First-principles data

Formula, Space group, Case, Theory, Remark, Result, expt.
MnP-type PdGe, Pnma, -, optB86b-vdW, -, a 5.812 angstrom; cell parameter along the b axis 3.561 angstrom; cell parameter along the c axis 6.263 angstrom, "a = 5.8, b = 3.5 Å (powder, X-ray diffraction, on the paper's own axes)"
vanadyl molybdate, P4/n, -, r2SCAN+D4, -, a 6.595 angstrom; cell parameter along the c axis 4.256 angstrom, "a = 6.608, c = 4.265 Å"
Eu2W3O12, C2/c, -, PBE+U, -, a 7.835 angstrom; cell parameter along the b axis 11.643 angstrom; cell parameter along the c axis 11.617 angstrom; interaxial angle β 109.73 deg, -
nickel orthoborate kotoite, -, -, HSE06+D3, D3 may have made this false; in its own antiferromagnetic order, total magnetic moment per atom 0.00 μB per atom, -
rhodochrosite (manganese carbonate), R-3c, -, HSEsol, -, computed Eg 5.23 eV, -
hashemite (barium chromate), -, -, PBE, -, E_form -2.45 eV per atom, formation enthalpy = -1428 kJ/mol (298 K)
cubic Laves phase LaIr2, -, -, rev-vdW-DF2, -, a 7.695 angstrom, a = 7.686 Å (C15 Cu2Mg type)
HoPO4, I41/amd, -, vdW-DF3-opt2, -, shear modulus of a randomly oriented polycrystal 67.1 GPa; Young's modulus of a randomly oriented polycrystal 176 GPa; isotropic Poisson ratio ν 0.311; C11 294 GPa; C12 32.0 GPa; C13 101 GPa, "Young's modulus = 170 GPa (polycrystal, 98% dense), Poisson's ratio = 0.299 (polycrystal, 98% dense)"
EuMg2Sb2, P-3m1, on the r2SCAN+rVV10 structure, CAM-B3LYP, -, computed minimum direct energy gap 4.41 eV, -
scandium fluoride, Pm-3m, -, r2SCAN+D4, -, E_form -4.28 eV per atom, formation enthalpy = -389.4 kcal/mol (298 K)
Ni2In-type MnPtGa, -, -, HSE06, -, total magnetic moment per atom 1.46 μB per atom, "saturation moment per atom = 0.8767 μB (Ni2In type, powder, 4 K, VSM magnetometry)"
FeB-type YPt, Pnma, -, "MACE-MPA-0 (a learned potential that was trained on PBE), at its own relaxed structure and not DFT's", -, average volume per atom 22.4 A^3/atom, -